1. cubic tetraarsenic trisulfide in P213: r²SCAN+rVV10 volume per atom 27.1 Å³/atom [lab value: As4S3 (Pnma): volume 26.28 Å³/atom (diffraction)]
2. monoclinic Li2MgB4C4 in P2/c: hybrid DFT (HSE06) theoretical electronic band gap 1.90 eV
3. NaAg2AlF6 in P21/c, (001) surface, slab: large: the study of adsorption in HSE06+D4 (starting from r²SCAN+rVV10's structures) energy of adsorption of CO from the D4-corrected HSE06 hybrid functional -0.72 eV
4. orthorhombic Bi3GaO6 in Cmc21: DFT (r2SCAN) electron effective mass for density of states calculations 2.76 m_0, hole density-of-states effective mass 3.94 m_0, smallest vertical gap to the next band up among states near the conduction band edge 0.00 eV, electron effective mass in the lightest direction 0.54 m_0, largest principal value of the conduction-band effective mass tensor 1.94 m_0, energy separation between the CBM and the opposite-spin conduction band edge 0.00 eV
5. cubic AgCo2O4 in Fd-3m: DFT (r2SCAN) bulk elastic modulus 202 GPa
6. monoclinic Cs3Bi2(PO4)3 in C2/c: hybrid DFT (HSE06) theoretical electronic band gap 4.89 eV
7. (001)-oriented triclinic Ni27Os2O30 surface in P-1, on: cation: r²SCAN+U (remark: with the H2O split) energy change upon H2O adsorption on a metal or metalloid ion -1.01 eV, E_ads(CO) − E_ads(H2O) on a metal or metalloid ion -2.57 eV
8. (131)-oriented orthorhombic ZrPt5Al surface in Cmmm: DFT (r2SCAN) surface energy σ 2.00 J m⁻²
9. monoclinic LuAu3O6 in C2/m: DFT (r2SCAN) bulk elastic modulus 108 GPa
10. rhombohedral CsHf5Zr4N10 in R-3m: DFT (r2SCAN) mass density 9.89 g/cm³, ΔE vs. competing phases 38 meV per atom, cohesive energy per atom 6.95 eV per atom, N(EF) 0.15 per eV per atom
11. ScCu24Al7 in Pm-3m, (211) surface: DFT (r2SCAN) surface energy σ 1.65 J m⁻²
12. rhombohedral Ca5Cu2Ga2As4S2 in R3m: r²SCAN+rVV10 net spin moment 0.00 μB/atom
13. hexagonal zirconium nitride in P63/mmc: DFT (r2SCAN) enthalpy of formation -1.81 eV per atom [lab value: ZrN (Fm-3m): formation enthalpy -87 kcal/mol (298 K)]
14. CsNa2Th4Mg6P6N4F in I4/mmm: DFT (r2SCAN) mass density 5.16 g/cm³, ΔE vs. competing phases 0 meV per atom, cohesive energy per atom 4.63 eV per atom
15. (100)-oriented tetragonal Ba2InBi2F surface in P42/mcm: r²SCAN+rVV10 (remark: may be polar) surface energy σ 0.65 J m⁻²
16. trigonal CsTh2As3 in P-3m1: rev-vdW-DF2 mass density 7.01 g/cm³